When rhombohedral Zr2ZnAl3 [R-3m] is calculated with DFT (r2SCAN), the net magnetic moment is 0.0 μB per atom.
We ran r2SCAN+rVV10 on rhombohedral Pd4Sb3Te5 [R3] and found that its density is 8.28 g/cm³, its energy above competing phases is 14 meV/atom, its cohesive energy is 3.59 eV/atom and its states at Fermi level is 0.43 per eV per atom.
When YAlN2 [Pna21] is calculated with hybrid DFT (HSE06), the complexity factor of the electrons in HSE06 is 1.8, the electron mass in HSE06, in the lightest direction is 0.57 mₑ, the electron mass in HSE06, in the heaviest direction is 1.19 mₑ, the least vertical distance from the electrons' band to the next, near its edge, in HSE06 is 0.54 eV, the assured complexity factor of the electrons in HSE06 is 1.8 and the assured density-of-states mass of the electrons in HSE06 is 1.27 mₑ.
We ran r2SCAN+rVV10 on tetragonal In4GeSb2Te [I-42m] and found that its calculated band gap is 0.1 eV.
We ran DFT (r2SCAN) on Na2CdTe2 [Ibam] and found that its electronic permittivity by r2SCAN is 5.57.
We ran DFT (r2SCAN) on the (20-1) face of monoclinic LaN2 [C2/c] and found that its surface energy is 1.1 J/m².
When the (11-1) surface of Sr2YTaO6 [P21/c] is calculated with DFT (r2SCAN), the adsorption energy of whole H2 in r2SCAN is -0.15 eV.
We ran r2SCAN+rVV10 on monoclinic BaAs2P [C2/m] and found that its calculated least direct gap is 1.08 eV.
We ran hybrid DFT (HSE06) on cubic Ca6GeO8 [Fm-3m] and found that its calculated least direct gap is 4.38 eV, its density is 3.53 g/cm³ and its energy above competing phases is 72 meV/atom.
When orthorhombic GdScO3 [Pnma] is calculated with an estimate of Ce³⁺'s light (PBEsol ΔSCF and a learned potential's force constants), the estimated Stokes shift of Ce³⁺ is 0.47 eV and the estimated width of each of Ce³⁺'s two emission bands at 300 K is 275 meV.
We ran DFT (r2SCAN) on the (001) surface of CaSc2Se4 [P2/m] and found that its surface energy is 0.6 J/m².
When the (110) surface of RuGa15Bi8P8 [C2] is calculated with r2SCAN+rVV10, the surface energy is 0.8 J/m².
We ran DFT (r2SCAN) on orthorhombic NdFe2SiC [Cmcm] and found that its formation energy is -0.3 eV per atom.
When the (0001) face of trigonal GeAs4Te7 [P-3m1] is calculated with r2SCAN+rVV10, the semilocal electron affinity is 4.42 eV and the semilocal ionisation energy is 4.64 eV.
We ran DFT (r2SCAN) on the (210) face of cubic Laves phase ScFe2 and found that its work function is 3.6 eV.
We ran DFT (r2SCAN) on ZnZrN2 [Pna21] and found that its formation energy is -1.1 eV per atom.